First-principles data

Compound  Symmetry  Case  Theory  Mean atomic volume [A^3/atom]  experimental value
VOF  Pnma  -  r2SCAN+U  9.9  -
Mg$_{2}$Ti(CN$_{2}$)N$_{2}$  No. 12  -  r2SCAN+rVV10  9.9  -
Cs$_{2}$TlNiCl$_{6}$  No. 123  -  r2SCAN+rVV10  27.6  -
Cs$_{2}$Te  No. 225  -  r2SCAN+rVV10  58.0  -
BaPbCr$_{2}$O$_{5}$  No. 11  -  r2SCAN+U  13.7  -
Bi  No. 165  -  r2SCAN+rVV10  39.3  Bi (R-3m): volume = 35.38 Å³/atom (diffraction)
Cu4FeAl3O8  P2/m  -  r2SCAN+U  10.3  -
CrTi$_{3}$Se$_{6}$S$_{2}$  No. 8  -  r2SCAN+rVV10  20.9  -
MoSi$_{2}$O$_{7}$  No. 24  -  r2SCAN+rVV10  13.8  -
NiPd$_{5}$  No. 187  -  r2SCAN  14.4  -
LiCuIn2Te4  I-4  -  r2SCAN+rVV10  31.1  -
Ir2AsO5  C2/m  -  r2SCAN+rVV10  11.4  -
WCo$_{2}$B  No. 63  -  r2SCAN  10.1  -
NpPd$_{2}$Sb  No. 225  -  r2SCAN+rVV10  19.9  -
AlC$_{3}$N$_{5}$  No. 14  -  r2SCAN+rVV10  9.4  -
ScGe$_{3}$N$_{5}$  No. 11  -  r2SCAN  13.7  -
BaIr$_{2}$O$_{5}$  No. 166  -  r2SCAN  12.7  -
CuZr$_{2}$MoN$_{4}$  No. 1  -  r2SCAN  12.2  -
HgTeS$_{3}$  No. 2  -  r2SCAN  26.3  -
LuScFe$_{8}$B$_{2}$  No. 191  -  r2SCAN  12.6  -
CsWN$_{2}$  No. 227  -  r2SCAN  20.8  -
Sc$_{2}$Ni  No. 139  -  r2SCAN  19.1  -
CdMoTe$_{2}$  No. 12  -  r2SCAN+rVV10  30.3  -
MgMnScO$_{4}$  No. 129  -  r2SCAN+U  10.8  -
Mn3P  Pm-3m  -  r2SCAN  12.4  Mn3P (I-4): volume = 12.13 Å³/atom (diffraction)
CaNF  No. 12  -  r2SCAN  13.3  -
CoSc2VN4  P-1  -  r2SCAN  9.9  -
ZrTiCr$_{2}$Ge$_{2}$  No. 26  -  r2SCAN  16.3  -
Ta3Ru5  C2/m  no spin  r2SCAN  15.2  -
NiO  No. 194  -  r2SCAN  9.1  NiO (Fm-3m): volume = 9.11 Å³/atom (diffraction)
Ti5V2N8  I4/mmm  -  r2SCAN  9.7  -
ZnBeS$_{2}$  No. 31  -  r2SCAN+rVV10  16.7  -